When SnPbCSe (space group R3m, #160) (at 2 GPa) is calculated with r2SCAN, the volume is 26.1 Å³ per atom.
We ran HSE06 on Ca3ZnSe4 (space group Pm-3m) and found that its theoretical band gap is 0.00 eV.
We ran PET-MAD-S 1.6 (machine-learned potential) on B4PAs2Sb (space group R3m) and found that its elastic constant C44 is 101.3 GPa, its Poisson's ratio (Hill average) is 0.170, its Vickers hardness (empirical estimate) is 17.06 GPa, its longitudinal speed of sound in a polycrystal is 7.513 km/s, its transverse speed of sound in a polycrystal is 4.737 km/s and its elastic Debye temperature is 640.1 K.
When Ge9Si (space group I-4m2) is calculated with PBE+D3(BJ), the volume is 23.0 Å³ per atom.
We ran MACE-MPA-0 (machine-learned potential) on cubic lanthanum aluminate and found that its volume is 11.1 Å³ per atom. When it is measured, the volume is 11.08 Å³/atom (diffraction).
When In₂NP (space group P3m1, #156) is calculated with MACE-MPA-0 (machine-learned potential), the lowest optical phonon at the zone centre (negative if imaginary) is 62.48 cm⁻¹.
When VNbN₂ (space group Cm, #8) is calculated with rev-vdW-DF2 (remark: doubtful: it includes the strain energy of another functional's geometry), the energy relative to the Pmm2 order is -9.731 meV/atom.
We ran PBEsol on titanium orthosilicate (space group P2₁/c, #14) and found that its mean electron effective mass is 1.50 electron masses.
When Ni₅Pt (space group Pmmm, #47) (-1% uniaxial strain along [001]) is calculated with PBEsol, the net magnetic moment is 0.61 μB per atom.
When In₂Cu₃Ni₃ (space group R3̄m, #166) is calculated with PBEsol (remark: doubtful: it includes the strain energy of another functional's geometry), the formation energy is -0.01 eV per atom.
When Li₇AuO₄ (space group R3̄m, #166) (at 4 GPa) is calculated with PBE, the volume is 12.0 Å³ per atom.
When Be2Zn3SeTe4 (space group Imm2) is calculated with LDA, the volume is 23.8 Å³ per atom.